Formula & Symmetry & Case & Functional & Remark & Maximum zone-center phonon frequency (no LO-TO splitting) [cm^-1] & measured \\
\hline
Sc$_{2}$GeSi$_{2}$ & P4/mbm & - & MACE-MPA-0 (machine-learned potential) & without LO-TO splitting & 404 & - \\
CaMnF6 & R-3 & +0.5% biaxial strain in the (0001) plane & DFT-PBEsol & without LO-TO splitting & 628 & - \\
2H-WS$_{2}$ & - & +6.75% shear strain between [0001] and [1-100] & HSE06+D3 & without LO-TO splitting & 461 & WS2 (P63/mmc): highest zone-centre phonon = 438 cm⁻¹ (at 300 K, by infrared reflectance, on a pressed pellet) \\
Bi$_{2}$STeCl$_{2}$ & P3m1 & +1% uniaxial strain along [0001] & DFT (LDA) & without LO-TO splitting & 256 & - \\
Cd$_{3}$SSe$_{2}$ & Imm2 & - & DFT (r2SCAN) & without LO-TO splitting & 266 & - \\
KRb3Pt2H4 & P-4m2 & - & r2SCAN+D3(BJ)-ATM & without LO-TO splitting & 2015 & - \\
Rb$_{2}$CaMgAs$_{2}$ & P-4m2 & - & SOGGA & without LO-TO splitting & 250 & - \\
NbRhCo$_{2}$ & P4/mmm & - & hybrid DFT (HSE06) & without LO-TO splitting & 280 & - \\
Zr2Pt2GaSb & I-42d & - & PET-OMat-S (machine-learned potential) & without LO-TO splitting & 229 & - \\
Ba2SrLa3Ca6 & I4mm & +1.5% biaxial strain in the (110) plane & CHGNet 0.3.0 (machine-learned potential) & without LO-TO splitting & 122 & - \\
K$_{2}$CdSiSe$_{4}$ & I-42m & - & DFT-PBEsol & without LO-TO splitting & 425 & - \\
epsilon-In$_{2}$S$_{3}$ & - & +3% shear strain between [0001] and [1-100] & hybrid DFT (HSE06) & without LO-TO splitting & 350 & unstrained In2S3 (tetragonal defect spinel, I41/amd): highest zone-centre phonon = 367 cm⁻¹ (Raman scattering) \\
In$_{4}$AlAs$_{3}$Sb$_{2}$ & Cm & - & SevenNet-l3i5+D3(BJ) (machine-learned potential) & without LO-TO splitting & 332 & - \\
Cs$_{2}$Pb$_{2}$I$_{2}$Cl$_{3}$Br & Amm2 & +1.8% shear strain between [100] and [001] & DFT (LDA) & without LO-TO splitting & 226 & - \\
AuZn$_{3}$ & Pm-3m & on the lattice of AuNi3 & PET-OMat-S (machine-learned potential) & without LO-TO splitting & 267 & - \\
Sr2TiSnO6 & I4/m & - & PET-OMat-S (machine-learned potential) & without LO-TO splitting & 757 & - \\